As2Te3 [#12] by r²SCAN+rVV10 → volume 29.2 Å³ per atom; vs measured: volume = 28.45 Å³/atom (diffraction)
W4CoNi [#166] by GGA-PBEsol → volume 15.5 Å³ per atom
Li2HfWSe6 [#146] by GGA-PBE → mass density 6.272 g/cm³, mean nearest-neighbour (NN) spacing 2.521 Å, lattice constant a 6.687 Å, cell parameter along the c axis 17.43 Å, ⟨dNN⟩ (Se site, 4-fold coordination) 2.658 Å
ThZr2O6 [#12], cell parameters taken from ThTi2O6 by r²SCAN → mean nearest-neighbour (NN) spacing 1.997 Å, ⟨dNN⟩ (Zr site, 6-fold coordination) 2.045 Å
Ge2SiN4 [Cc] by PET-OMat-S (machine-learned potential) → formation energy -0.38 eV atom⁻¹
hexagonal LaBr3 [#176] by HSE → computed bandgap energy 4.55 eV; vs measured: band gap = 5.9 eV
Ta3Si [#86] by MACE-MPA-0 (machine-learned potential) → volume 16.9 Å³ per atom
tetragonal KNbO3 by GW (G0W0 from LDA) → computed bandgap energy 2.95 eV
rutile SnO2 [#136] by DFT-LDA → lattice constant a 4.730 Å, cell parameter along the c axis 3.199 Å, mass density 6.993 g/cm³, mean nearest-neighbour (NN) spacing 2.047 Å; vs measured: a = 4.74 Å, density = 7 g/cm³ (cassiterite, synthetic)
NbMoTe4, two-dimensional (2D) nanosheet by r²SCAN → density of electronic states g(E) within roughly 0.2 eV on either side of the Fermi level 0.632 states/eV per atom
Hf2WTaO8 [#65], under biaxial strain of -2% in the (001) plane by GGA-PBE (remark: doubtful) → density of electronic states g(E) within roughly 0.4 eV on either side of the Fermi level 0.520 states/eV per atom
Pb3HfTi2O9 [#65] by revPBE → volume 13.4 Å³ per atom
SnGe4Si [#5], sheared by +1.8% between the [100] and [010] axes by DFT-LDA → computed minimum direct band gap 0.344 eV
rock-salt ScN [Fm-3m] by DFT-LDA → density of electronic states g(E) within roughly 0.2 eV on either side of the Fermi level 0.035 states/eV per atom, Voigt–Reuss–Hill shear modulus 176.4 GPa, polycrystalline Young's modulus (Hill) 419.9 GPa, elastic stiffness constant C11 466.4 GPa, elastic stiffness constant C12 105.6 GPa, elastic stiffness constant C44 173.8 GPa
ScInAl2O6 [R3] by SevenNet-l3i5+D3(BJ) (machine-learned potential) → volume 10.1 Å³ per atom
goethite (HFeO2) [#62], +1.5% strain applied along the [100] axis by MACE-MPA-0 (machine-learned potential) → volume 9.2 Å³ per atom; vs measured: unstrained HFeO2 (Pnma): volume = 8.63 Å³/atom (273 K, diffraction)
In2AlGaO6 [#146], pressure: 3 GPa by GGA-PBEsol → volume 10.5 Å³ per atom
Na2InAl [#216], cell parameters taken from Na2InGa by r²SCAN → computed bandgap energy 0.00 eV
TiTaCo6 [#123], under biaxial strain of +1.5% in the (100) plane by MACE-MPA-0 (machine-learned potential) → elastic strain energy 4.058 meV atom⁻¹, mean biaxial stress (tension positive) 3.446 GPa
Ti6GaAlC2 [#123], cell parameters taken from Sc6GaAlC2 by GGA-PBEsol → density of electronic states g(E) within roughly 0.2 eV on either side of the Fermi level 0.845 states/eV per atom
SrTi2ZrO6 [#155] by GGA-PBE → formation energy -2.91 eV atom⁻¹
KLaHf2S6 [#123] by GGA-PBEsol → electron effective mass m* 0.23 m₀
InBSb2 [#115], under biaxial strain of +2% in the (001) plane by GGA-PBE → elastic strain energy 5.268 meV atom⁻¹, mean biaxial stress (tension positive) 1.589 GPa
MnSnO3 [R3c], -2% biaxial strain in the (0001) plane by GGA-PBEsol → lattice constant a 5.256 Å, cell parameter along the c axis 14.40 Å, mass density 6.410 g/cm³, mean nearest-neighbour (NN) spacing 2.041 Å, smallest first-neighbour distance of tin 2.046 Å, maximum first-shell Sn–neighbour separation r_max 2.125 Å
WMoN2 [#156], (0001) in-plane biaxial strain of +3%, no out-of-plane cell relaxation by GGA-PBEsol → density of electronic states g(E) within roughly 0.4 eV on either side of the Fermi level 0.416 states/eV per atom, elastic strain energy 45.92 meV atom⁻¹, mean biaxial stress (tension positive) 23.09 GPa
Cu2FeSnS4 [#42], +1.5% strain applied along the [100] axis by GGA-PBEsol → volume 19.1 Å³ per atom; vs measured: unstrained Cu2FeSnS4 (P-42m): volume = 19.84 Å³/atom (diffraction)
HfV2C2Si [#156], under biaxial strain of -1.2% in the (0001) plane by GGA-PBE → density of electronic states g(E) within roughly 0.2 eV on either side of the Fermi level 0.674 states/eV per atom, elastic strain energy 3.738 meV atom⁻¹, mean biaxial stress (tension positive) -3.379 GPa
Rb2TaNbO6 [#225] by GGA-PBE → lowest zone-center optical phonon frequency (negative if imaginary) -220.6 cm⁻¹
MgZn3O4 [I-42m], +3% biaxial strain in the (100) plane, other dimensions held by rigid-ion Morse (force field) → elastic strain energy 17.98 meV atom⁻¹, mean biaxial stress (tension positive) 7.592 GPa
Si2GeP4 [#11] by GGA-PBEsol → volume 21.8 Å³ per atom
Ni3Cu3Sn2 [#25], +1% strain applied along the [001] axis by MACE-MPA-0 (machine-learned potential) → elastic strain energy 0.490 meV atom⁻¹, uniaxial stress (tension positive) 1.162 GPa
HfZrSiN3 [P3m1] by r²SCAN → volume 10.5 Å³ per atom